We ran r2SCAN+D3(BJ) on tetragonal Zn3Al [P4/mmm, No. 123] and found that its computed electronic band gap is 0.0 eV.

We ran TM on a (10-11)-oriented film of Co2PtNi2 (~9 Å thick, indexed on the ordered crystal's axes, outermost Co replaced by Pd) and found that its computed electronic band gap is 0.0 eV.

We ran r2SCAN+D3(BJ) on orthorhombic PtOF2 [Pca21, No. 29] and found that its computed electronic band gap is 1.0 eV.

We ran r2SCAN+D3(BJ) on rhombohedral GaSF [R3m, No. 160] and found that its computed electronic band gap is 3.9 eV.

We ran DFT-PBEsol on Ti4CdCu [Cmmm] and found that its computed electronic band gap is 0.0 eV.

When orthorhombic CrB is calculated with DFT-PBEsol, the computed electronic band gap is 0.0 eV. In experiments on CrB (Cmcm), the band gap is 0 eV (orthorhombic, Bf type, metallic, no gap).

When DyNbO4 [C2/c] is calculated with HISS, the computed electronic band gap is 5.9 eV. In experiments on it, the band gap is 4.9 eV (monoclinic fergusonite, powder, 300 K, diffuse reflectance).

When the (110) tetragonal Sc5Ag4In surface [P4/mmm, No. 123] (film thickness 9.6 Å) is calculated with HSEsol, the computed electronic band gap is 0.0 eV.

When Ti2Sn [I4/mmm] is calculated with hybrid DFT (HSE06), the computed electronic band gap is 0.0 eV.

We ran HISS on orthorhombic GeTe [Fmmm, No. 69] and found that its computed electronic band gap is 0.0 eV. When GeTe (distorted rock salt, R3m) is measured, the band gap is 0.6 eV.

When LaBiO2IBr [Imm2] is calculated with HSE06+D3, the computed electronic band gap is 2.8 eV.

When the (110) tetragonal Mn2FePdNi2 surface [P4mm, No. 99] (film thickness 3.9 Å) is calculated with DFT (r2SCAN), the computed electronic band gap is 0.0 eV.

We ran HISS on the (11-20) rhombohedral HfTa2NbC4 surface [R3m, No. 160] (film thickness 6.3 Å) and found that its computed electronic band gap is 0.0 eV.

We ran hybrid DFT (HSE06) on a (10-10)-oriented film of AuGa (~10 Å thick, outermost Ga replaced by In) and found that its computed electronic band gap is 0.0 eV.

When cubic CsRbV2N4 [F-43m, No. 216] is calculated with DFT (r2SCAN), the computed electronic band gap is 0.8 eV.

We ran OFR2 on the (110) surface of Ag2Cu3Al8 [Cmmm] (13.7 Å film) and found that its computed electronic band gap is 0.0 eV.